[r2SCAN+D3(BJ)-ATM] ordered In0.5GaAl0.5S3 (C2/c), neutral S vacancy (VS) (next to 1 Al, 1 Ga and 1 In), 40-atom supercell, referenced to the pure elements: formation energy = 2.5 eV
[HSE06] Ca2Mg9Sr (R-3m), Eu-for-Ca substitution (EuCa), sublattice concentration 1/8: substitution energy = 0.0 eV
[LDA] B20 ruthenium monosilicide: theoretical widest gap near the Fermi level = 0.248 eV, theoretical gap between filled and empty levels = 0.248 eV [measured: band gap = 0.26 eV (electrical transport)]
[PBEsol] AlCoF6 (R-3): lowest optical phonon at the zone centre (negative if imaginary) = 109.4 cm⁻¹
[PBEsol] TaNiP (Pnma), neutral B interstitial, 24-atom cell, from the pure elements: formation energy = 3.2 eV
[r2SCAN] Cs2BaCd2O4 (C2/m), (010) surface, 4.0 Å film: ionization potential = 3.2 eV
[HSE06] GaMoO4 (I41md): theoretical band gap = 2.0 eV
[r2SCAN] cesium peroxide (CsO) (Cmce), (110) surface, 8.0 Å thick layer: electron affinity = 0.5 eV
[r2SCAN] zinc metasilicate (ZnSiO3) (R32), neutral H interstitial (H_i), supercell size: 40 atoms: theoretical widest gap near the Fermi level = 3.833 eV, theoretical gap between filled and empty levels = 0.000 eV
[r2SCAN+SOC] HfAu4Ga (Cmmm), (100) surface, 7.3 Å film: work function = 4.8 eV
[WC] Ba2MgO6Se (Fm-3m), neutral Mg vacancy (VMg), supercell size: 40 atoms (remark: doubtful: the moment doesn't fit the electron count, so bands are partly filled on this k-mesh): net spin moment of the cell = 0.659 μB, largest spin moment on one atom = 0.042 μB
[HSE06] Al2AsGa4Sb5 (P3m1): theoretical widest gap near the Fermi level = 0.246 eV, theoretical gap between filled and empty levels = 0.246 eV